Computed values

With DFT (r2SCAN), we obtain for Sn18Al14La6Ge2Sb19 (space group #164) a volume per atom of 32.0 Å³/atom. Calculations on Mg4Te3I2 (space group #119) with r2SCAN+rVV10 yield a volume per atom of 35.8 Å³/atom. Calculations on PtPdFe2 (space group #123) with DFT (r2SCAN) yield a volume per atom of 13.8 Å³/atom. Calculations on Sc4SbS3 (space group #194) with DFT (r2SCAN) yield a volume per atom of 19.4 Å³/atom. With vdW-DF-cx, we obtain for SnY2SbTe3 (space group #160) a volume per atom of 32.1 Å³/atom. Calculations on SmCuO3 (space group R-3c) with r2SCAN+U yield a volume per atom of 11.0 Å³/atom. Calculations on Pt7I8Br6 (space group #1) with DFT (r2SCAN) yield a volume per atom of 33.3 Å³/atom. With HSE06+D3, we obtain for NbHfN3 (space group #148) a volume per atom of 11.7 Å³/atom. With r2SCAN+rVV10, we obtain for LaTl2SbS4 (space group #1) (spin-unpolarized) a volume per atom of 26.1 Å³/atom. With r2SCAN+U, we obtain for Pb2TiVO6 (space group I4mm) a volume per atom of 13.5 Å³/atom. With DFT (r2SCAN), we obtain for Mg2MoN3 (space group Cmcm) a volume per atom of 11.7 Å³/atom. With hybrid DFT (HSE06), we obtain for Cs2WO6Se (space group #62) a volume per atom of 20.0 Å³/atom. Calculations on Ge2Po3O10 (space group #2) with hybrid DFT (HSE06) yield a volume per atom of 13.3 Å³/atom. With DFT (r2SCAN), we obtain for Os2ThP2 (space group #154) a volume per atom of 18.0 Å³/atom. With DFT (r2SCAN), we obtain for VO5As (space group #5) a volume per atom of 12.2 Å³/atom. Experiment gives VO5As (P21/c) a volume of 11.92 Å³/atom (298 K, diffraction). With r2SCAN+U, we obtain for WIrSrKO6 (space group #216) a volume per atom of 12.3 Å³/atom. With DFT (r2SCAN), we obtain for Ba3SbN (space group #194) a volume per atom of 33.6 Å³/atom. With r2SCAN+rVV10, we obtain for PbSn5O12 (space group Cmmm) a volume per atom of 12.3 Å³/atom. Calculations on γ-InSe (space group #160) with r2SCAN+rVV10 yield a volume per atom of 29.4 Å³/atom. With DFT (r2SCAN), we obtain for ScSe (space group #194) a volume per atom of 20.7 Å³/atom. Experiment gives ScSe (Fm-3m) a volume of 20.09 Å³/atom (diffraction). Calculations on Ti3YB8 (space group #191) with DFT (r2SCAN) yield a volume per atom of 9.3 Å³/atom. Calculations on Cu4SrRaO8 (space group #47) with hybrid DFT (HSE06) yield a volume per atom of 15.4 Å³/atom. Calculations on Ga4Si3O12 (space group #122) with DFT (r2SCAN) yield a volume per atom of 10.1 Å³/atom. With r2SCAN+U, we obtain for MgFeF4 (space group Cmmm) a volume per atom of 11.6 Å³/atom.